Calculated properties

When MnCu4In (P63mc) is measured, the ordered moment is 4.5 μB (for Mn, at 22 K, by neutron diffraction).
Task: estimate the r2SCAN result for MnCu4In [F-43m, No. 216].
Answer: largest atom-resolved magnetic moment 4.21 Bohr magnetons, net magnetization 0.59 T, magnitude of the spin polarisation of the Fermi-level density of states 30 % and E(lowest non-FM order) − E(FM) 68.6 meV per magnetic atom

Q: What does r²SCAN+rVV10 give for NaTcCl6 [R-3, No. 148]?
A: The volume is 23.6 Å³ per atom.

Q: What does r2SCAN give for Os5Al4 [I4/mmm, No. 139]?
A: The volume is 13.6 Å³ per atom.

Q: What does r2SCAN give for CsRbO [Imma, No. 74]?
A: The mass density is 3.90 g/cc and the cohesive energy is 2.49 eV/atom.

Task: estimate the r2SCAN result for Li3NiO3 [P42/mnm, No. 136].
Answer: E_form -1.70 eV/atom

Q: What does PBEsol give for EuSbO4 [P21/c, No. 14]?
A: The non-f band gap (PBEsol, valence from the Hubbard-I limit) is 2.3 eV.

Q: What does r2SCAN give for Ba2ThO4 [C2/m]?
A: The net spin moment is 0.00 Bohr magnetons per atom.

Task: estimate the HSE06 result for LiScS2 [I41/amd, No. 141].
Answer: calculated energy gap 2.29 eV

Experimentally, FeBr2 (P-3m1) has a volume of 25.63 Å³/atom (293 K, diffraction).
Task: estimate the r²SCAN+U+rVV10 result for FeBr2 [Pnnm, No. 58].
Answer: volume 24.8 Å³ per atom

Task: estimate the r2SCAN result for SrNbF7 [P21/m, No. 11].
Answer: volume 13.1 Å³ per atom

Task: estimate the r²SCAN+rVV10 result for YFe2Br [P-3m1, No. 164].
Answer: volume 21.4 Å³ per atom

Task: estimate the HSE06 result for NOCl [Pnma, No. 62].
Answer: calculated energy gap 3.09 eV

Task: estimate the r2SCAN result for ZnHfO3 [R-3].
Answer: E_form -2.82 eV/atom

In experiments on NaVO3 (C2/c), the formation enthalpy is -1151 kJ/mol, or -2.3868 eV/atom (298 K).
Task: estimate the r2SCAN result for NaVO3 [P4mm, No. 99].
Answer: E_form -2.43 eV/atom

Task: estimate the r2SCAN result for In2CrAsTe3 [R3m, No. 160].
Answer: E_form -0.41 eV/atom

Task: estimate the r2SCAN result for Sm3InC [Pm-3m, No. 221].
Answer: volume 25.8 Å³ per atom

Task: estimate the r2SCAN result for BaRu2Sn2 [Fddd, No. 70].
Answer: bulk elastic modulus 76 GPa

Q: What does DD-r²SCANH give for alpha-LiBO2?
A: The bandgap difference (lowest direct − fundamental, DD-r2SCANH) is 0.00 eV.

Task: estimate the r²SCAN+U result for LaPrFe2O6 [Pmc21, No. 26].
Answer: volume 12.2 Å³ per atom

Q: What does r2SCAN give for Pb2AlSbO6 [Fm-3m]?
A: The mass density is 9.11 g/cc and the cohesive energy is 4.72 eV/atom.

Q: What does HSE06 give for ZrGeTe4 [Cmc21, No. 36]?
A: The calculated minimum direct band gap is 0.91 eV.

Q: What does r²SCAN+rVV10 give for RbC8 [Fddd]?
A: The mass density is 2.54 g/cc, the energy relative to competing phases is -14 meV/atom, the cohesive energy is 7.00 eV/atom and the DOS at the Fermi level is 0.19 per eV per atom.

Task: estimate the r²SCAN+rVV10 result for LiAgO2 [P21/m, No. 11].
Answer: mass density 5.26 g/cc, energy relative to competing phases 81 meV/atom and cohesive energy 3.47 eV/atom

Task: estimate the PBE result for OsSbTe [P21/c].
Answer: volume 22.9 Å³ per atom

Task: estimate the PBE result for Ca5(BO3)3F [Cm, No. 8].
Answer: calculated minimum direct band gap 4.26 eV

Q: What does HSE06 give for Be4Cl3F5 [P1, No. 1]?
A: The calculated energy gap is 7.93 eV.

Task: estimate the r2SCAN result for LiTlO2 [I41/amd].
Answer: first-stage gravimetric O2 release capacity 3.9 %

Q: What does diffusion Monte Carlo on cohesion (with LDA's fixed nodes) give for Y2Be2O5 [C2/c, No. 15]?
A: The DMC atomization energy per atom is 6.71 eV/atom.

Q: What does r2SCAN give for Li3Nd2LuSe4S2 [P-3m1, No. 164]?
A: The E_form is -1.95 eV/atom.

Q: What does HSE06 give for Nb2Br7Cl [Cc]?
A: The calculated energy gap is 1.25 eV.

Task: estimate the r²SCAN+rVV10 result for SnGeO2 [Pmma].
Answer: volume 15.4 Å³ per atom

Task: estimate the HSE06 result for dolomite CaMg(CO3)2.
Answer: calculated energy gap 7.21 eV